Simulation summary

β-V₂Mn₂O₇ by PBEsol+U => largest on-site spin moment 4.514 μB [measured: V2Mn2O7 (alpha, triclinic, P-1): ordered moment 5.19 μB (single crystal, for Mn, 4 K, single-crystal neutron diffraction refinement)]
monoclinic Ni₂Ge₃O₈(100) surface (C2/m), 9.4 Å thin film by DFT (r2SCAN) => largest on-site spin moment 1.677 μB
K2MnI5 (I4mm), (100) surface, 8.3 Å film by DFT (r2SCAN) => largest on-site spin moment 4.119 μB
tetragonal Al₄Mn₃ (I4/mmm), substitutional Re on the Mn site (8-fold site), substitution level 1/15 by DFT (r2SCAN) => largest on-site spin moment 3.494 μB
trigonal VWS₃Te (P3m1), substitutional As on the S site (site 5 of 6), substitution level 1/18 by HSE12 => largest on-site spin moment 1.352 μB
cubic SnCr₄S₈(001) surface (F4̄3m), 10.0 Å thin film by DFT (r2SCAN) => largest on-site spin moment 2.890 μB
monoclinic BiRuPb₂O₆ (P2₁/c) by DFT (r2SCAN) (remark: not the ground state) => largest on-site spin moment 1.724 μB
rhombohedral CuAcF₆(112̄0) surface (R3̄m), 3.6 Å thin film by DFT (r2SCAN) => largest on-site spin moment 1.145 μB
Mg2MnCdS2Te2 (Cm) by hybrid DFT (HSE06) => largest on-site spin moment 4.514 μB, formation energy referenced to the Pmc21 phases of MgCdSTe and MgMnSTe -1.335 meV/atom
monoclinic MoSrGeO₅ (C2/c) by DFT (r2SCAN) => largest on-site spin moment 1.206 μB
triclinic CrSr₂BaF₈(110) surface (P1̄), 7.1 Å thin film by DFT-PBEsol => largest on-site spin moment 3.166 μB
Ba2Cu2CoO2Se2 (I4/mmm) by DFT (r2SCAN) => largest on-site spin moment 2.424 μB
monoclinic VLaOSe₂(010) surface (C2/m), 3.9 Å thin film by hybrid DFT (HSE06) => largest on-site spin moment 1.929 μB
tetragonal MnKCl₃ (P4/mbm) by hybrid DFT (HSE06) (remark: not the ground state) => largest on-site spin moment 4.503 μB [measured: MnKCl3 (orthorhombic, Pnma): ordered moment 3.78 μB (for Mn, 1.4 K)]
cubic TiNaCs₂F₆(110) surface (Fm3̄m), 12.3 Å thin film by hybrid DFT (HSE06) => largest on-site spin moment 0.776 μB
monoclinic VSiO₃ (C2/c) by DFT-PBEsol (remark: not the ground state) => largest on-site spin moment 2.356 μB